Simulation summary

Task: estimate the revPBE result for rock-salt VO.
Answer: spin moment of V 1.82 μB

Q: What does r2SCAN+D3 give for VCo3 (P63/mmc)?
A: The spin moment of V is 1.14 μB and the spin moment of Co is 1.17 μB.

Q: What does LDA give for lacunar spinel GaV4Se8 (F-43m)?
A: The spin moment of V is 0.00 μB.

Task: estimate the optB88-vdW result for Al1 S8 V4 (F-43m).
Answer: spin moment of V 1.08 μB

Task: estimate the revPBE+D3 result for cubic GaV4S8.
Answer: spin moment of V 0.58 μB
In the lab, GaV4S8 (rhombohedral lacunar spinel, R3m) shows an ordered moment of 0.22 μB (for V, 1.5 K, powder neutron diffraction).

Q: What does r2SCAN+D3 give for Ge3 V5 (I4/mcm)?
A: The spin moment of V is 0.89 μB.

Q: What does HSE06+D3 give for cubic VN?
A: The spin moment of V is 1.30 μB.

Q: What does BEEF-vdW give for Magnéli phase V5O9?
A: The spin moment of V is 1.31 μB.

Q: What does PBEsol give for O18 Pb2 Se5 V3 (Pnma)?
A: The spin moment of V is 0.63 μB.

Q: What does B3LYP give for V2CAs MAX phase?
A: The spin moment of V is 0.00 μB.

Task: estimate the PBE+U result for corundum-type V2O3 (R-3c).
Answer: spin moment of V 1.47 μB
In experiments on it, the ordered moment is 1.2 μB (for V).

Q: What does PBE+D3 give for C15 HfV2 (Fd-3m)?
A: The spin moment of V is 0.00 μB.

Task: estimate the HSEsol result for V5Si3 (I4/mcm).
Answer: spin moment of V 0.00 μB

Q: What does r2SCANh give for I5 La1 O16 V1 (P21/c)?
A: The spin moment of V is 0.72 μB.

Task: estimate the r2SCAN result for MoPt2-type VPt2.
Answer: spin moment of V 1.13 μB

Q: What does PBE give for Ru2VSi (Fm-3m)?
A: The spin moment of V is 0.81 μB.